First-principles data

GeSc2Se2Te2 in #44 (+0.5% [010] uniaxial strain) was studied in PET-OMAD-S (machine-learned potential), where its V/N equals 25.5 A^3/atom.

PdNiGe (palladium nickel germanide) in #156 ((0001) in-plane biaxial strain of -0.8%) was studied in PBEsol (remark: doubtful: it relaxed to a cell whose proportions differ from the given one's by over 8%), where its V/N equals 13.4 A^3/atom.

Within PET-OMat-S (machine-learned potential), In2BP2Sb in I4mm is found to have a V/N of 26.1 A^3/atom.

Within PET-OMAD-S+D3(BJ) (machine-learned potential), Mg2SiO4 in #227 (+2% [001] uniaxial strain) is found to have a V/N of 9.4 A^3/atom. Experimentally, unstrained Mg2SiO4 (Fd-3m) has a volume of 9.36 Å³/atom (diffraction).

Within r²SCAN, calcite-type FeBO3 (+1.6% [0001] uniaxial strain) (remark: not the ground state) is found to have a V/N of 9.1 A^3/atom. Measurements on unstrained FeBO3 (R-3c) find a volume of 8.95 Å³/atom (diffraction).

Within PBE, GaVC2 (gallium vanadium carbide) in #156 is found to have a V/N of 12.5 A^3/atom.

Hf3VO8 in C2/m (+1% uniaxial strain along [010]) was studied in CHGNet 0.3.0 (machine-learned potential), where its V/N equals 12.1 A^3/atom.

Within PBE, HfTiO4 (hafnium titanium oxide) in #115 is found to have a V/N of 10.7 A^3/atom.

Within LDA, CuPt-ordered In2AsSb is found to have a V/N of 30.7 A^3/atom.

Within r2SCAN+D3(BJ)-ATM, La2YAl3O9 (lanthanum yttrium aluminum oxide) in #164 is found to have a V/N of 10.5 A^3/atom.

Within PBE, In3P2As in #156 is found to have a V/N of 27.5 A^3/atom.

intermetallic Fe2CoNi in #166 was studied in PBEsol, where its V/N equals 10.8 A^3/atom.

Cu2CdSnO4 (copper cadmium tin oxide) in #12 was studied in r²SCAN, where its V/N equals 14.0 A^3/atom.

Within PBE, Pb3Sn2Se2Te3 in #107 (+3% [110] uniaxial strain) is found to have a V/N of 33.5 A^3/atom.

Within MACE-MPA-0 (machine-learned potential), Ga6N3P2As in #156 is found to have a V/N of 16.5 A^3/atom.

Sn in #74 was studied in PBE, where its V/N equals 28.2 A^3/atom. When Sn (I41/amd) is measured, the volume is 27.06 Å³/atom (298 K, diffraction).